We ran DFT-PBEsol on Sr₂SnO₄ (strontium orthostannate) [P2₁/m] (at 4 GPa) (remark: without LO-TO splitting) and found that its highest-frequency Γ mode without LO–TO splitting is 714 1/cm.
We ran mBEEF on HfCuGe [P6₃/mmc] and found that its ΔEf is -0.50 eV atom⁻¹.
When BSiPN₄ [R3] is calculated with PBEsol+D3, the elastic tensor component C13 is 103.5 GPa, the elastic tensor component C33 is 344.2 GPa, the elastic tensor component C44 is 28.98 GPa, the Poisson's ratio from the Hill-averaged bulk and shear moduli is 0.328, the longitudinal wave speed cL in a polycrystal is 11.12 km/s and the transverse elastic wave velocity in the polycrystal is 5.627 km/s.
When W₃Ge [Pm3̄n] (on the lattice of Cr3Ge) is calculated with DFT-r2SCAN (remark: without LO-TO splitting), the highest-frequency Γ mode without LO–TO splitting is 415 1/cm.
When VMo₂S₅Se [P3m1] is calculated with DFT-r2SCAN, the magnetization M is 0.10 μ_B/atom.
When Sc₃C₂ [C2/m] is calculated with DFT-r2SCAN, the average volume per atom is 16.7 Å^3/atom.
When RuO2 [Pa-3] is calculated with DFT-PBEsol, the average volume per atom is 9.3 Å^3/atom. Experiment gives RuO2 (P42/mnm) a volume of 10.45 Å³/atom (diffraction).
When LaZrAu2Ge2 [P-3m1] is calculated with DFT-HSE06, the electronic DOS in a window of about ±0.2 eV centered on the Fermi energy is 0.480 states/eV per atom, the Hill-averaged shear modulus GH is 43.35 GPa, the E_VRH is 114.3 GPa, the elastic tensor component C11 is 197.3 GPa, the elastic tensor component C12 is 78.66 GPa and the elastic tensor component C13 is 78.58 GPa.
When Cs2Li4Br3Cl3 [I222] is calculated with DFT-HSE06, the largest normal-mode wavenumber at the simulation cell's Brillouin-zone center is 373.9 1/cm and the CsLi₂Br₃–CsLi₂Cl₃ mixing energy (P4̄m2 endmembers as reference) is 3.910 meV/atom.
We ran DFT-PBEsol on Ta₂PdRu₅Si₄ [I4/mmm] (remark: doubtful) and found that its TaRu₃Si₂–TaPd₃Si₂ mixing energy (P4/mmm endmembers as reference) is -1.441 meV/atom.
When CoNiIr4 [P4/mmm] is calculated with r2SCAN+rVV10, the computed energy gap is 0.00 eV.
We ran PBEsol+SOC on LaFe₂Si [R3̄m] and found that its magnetization M is 0.67 μ_B/atom.
When α-titanium [P6₃/mmc] (+1% uniaxial strain along [11-20]) is calculated with DFT-HSE06, the lowest zone-center optical phonon frequency (negative if imaginary) is 49.31 1/cm.
We ran DFT-r2SCAN on GaN (gallium nitride) [R3m] (+1.6% biaxial strain in the (0001) plane) and found that its static dielectric constant ε0 is 10.3. In the lab, unstrained GaN (P63mc) shows a static permittivity of 9 (300 K).
We ran PET-OMAD-S+D3(BJ) (machine-learned potential) on BeHg₂Zn₂Se₅ [I4̄m2] (+2.4% uniaxial strain along [100]) and found that its lowest zone-center optical phonon frequency (negative if imaginary) is 25.42 1/cm.
We ran DFT-HSE06 on BaMgAu₂ [R3̄m] and found that its computed energy gap is 0.00 eV.